Compound  Symmetry  Functional  Volume [Å^3/atom]  experimental value
Ni5InTe2  I4/mmm  DFT-r2SCAN  18  -
ScAsSe  P4/nmm  DFT-r2SCAN  20  -
TaGaSb  P4/nmm  DFT-PBEsol  19  -
As6S5  P1  r2SCAN+rVV10  26  -
Al2SnO5  Cmcm  DFT-r2SCAN  11  -
MoCoSi  Pnma  DFT-r2SCAN  12  -
Y2Si2O7  C2/c  r2SCAN+rVV10  12  Y2Si2O7 (C2/m): volume 12.91 Å³/atom (100 K, diffraction)
SrZnOTe  P6_3mc  HSEsol  23  -
Cu3PSe2S2  Fmm2  DFT-r2SCAN  19  -
Sc4Hf2C4IBr  Pmma  DFT-r2SCAN  16  -
Cu2Si2O5  C2  DFT-r2SCAN  16  -
Mn2GaO6  Pnma  DFT-r2SCAN  10  -
Si4ON4H2  Cmc2_1  r2SCAN+D4  12  -
Mg4ZnO5  R-3m  DFT-HSE06  9  -
antifluorite Na2O  -  r2SCAN+rVV10  14  volume 14.25 Å³/atom (diffraction)
TiWB2  Amm2  DFT-r2SCAN  10  -
RhTi3Te5  P63mc  r2SCAN+rVV10  24  -
NaCl-type MnN  -  DFT-r2SCAN  9  -
CsErS2  P6_3/mmc  r2SCAN+rVV10  28  -
NaPaO3  R3c  r2SCAN+rVV10  15  -
Ba3GaSe5  P-1  r2SCAN+rVV10  31  -
Ti4Al2ON  P-3m1  DFT-r2SCAN  13  -
CsAg2VSe3S  Ama2  DFT-r2SCAN  30  -
NbGa2  Fddd  DFT-r2SCAN  17  -
Ba4MgZnTe2O12  R-3m  r2SCAN+rVV10  13  -
K3TlTaO3F3  I4mm  r2SCAN+rVV10  17  -
LiGe10MoTe8Se4  P3m1  r2SCAN+rVV10  25  -
Ba5Fe5In2(SO4)12  P-1  r2SCAN+U  14  -
Zn2GaSbN4  Pc  r2SCAN+rVV10  12  -
HgCdZn2Te4  I-4  r2SCAN+rVV10  31  -
cubic ThTaN3  -  DFT-HSE06  13  -
Ti4Pt4AlGe3  P-43m  DFT-r2SCAN  18  -